Simulation summary

crystal; symmetry; system; experiment; method; remark; result
K2InScI6; R3; -; -; PET-OMAD-S (machine-learned potential); -; "elastic modulus C44 3.44 GPa; Poisson's ratio νH in the Hill approximation 0.410; longitudinal wave velocity of the polycrystalline aggregate 2.074 km/s; S-wave velocity of the polycrystalline material 0.809 km/s; θD from the mean sound velocity 78.31 K"
Ni₃Pt₄W; I4/mmm; -; -; PET-OMat-S (machine-learned potential); -; enthalpy of formation -0.18 eV atom⁻¹
Sr₂Ca₂Mg₂P₂BiSb; Cm; -; -; BLYP; doubtful: it includes the strain energy of another functional's geometry; enthalpy of formation -1.09 eV atom⁻¹
InSbTe₂; C2/m; at 4 GPa; -; r2SCAN; doubtful: two programs disagree under PBEsol; longest Te–X distance (X = first-shell neighbor) 3.148 angstrom
Rb3KCu2As2; Pm; -; -; PET-MAD-S 1.6+D3(BJ) (machine-learned potential); -; bulk modulus K 24 GPa
SnFe₃Ge; R3̄m; spins parallel; -; r2SCAN; -; "near-Fermi-level density of states (DOS, window half-width ≈ 0.2 eV) 0.595 states/eV per atom; spin polarization ratio near the Fermi energy -16.66 %; maximum atom-resolved spin moment 2.568 μB"
B1 neptunium monoantimonide; -; -; ordered moment = 2.5 μB (polycrystal, for Np); PBEsol+SOC; -; "near-Fermi-level density of states (DOS, window half-width ≈ 0.2 eV) 3.048 states/eV per atom; maximum atom-resolved spin moment 3.350 μB; largest magnitude of the atomic orbital moment μL 4.062 μB"
Ni₃CoV₄Si₄; Pmm2; at 2 GPa; -; HSE06; -; cell volume per atom 13.1 Å3/atom
monoclinic Nb₆C₅; C2/m; -; volume = 12.00 Å³/atom (diffraction); SG4; -; cell volume per atom 11.9 Å3/atom
Zn₃Mn₂MgS₂Se₄; Cm; -; -; PET-OMat-S+D3(BJ) (machine-learned potential); -; cell volume per atom 22.6 Å3/atom
AgLiNaF₆; P3̄1c; -; -; PET-MAD-S 1.6 (machine-learned potential); -; cell volume per atom 12.8 Å3/atom
B5AlP5As; P3m1; -3% uniaxial strain along [11-20]; -; r2SCAN; -; average strain perpendicular to the loading direction 0.329 %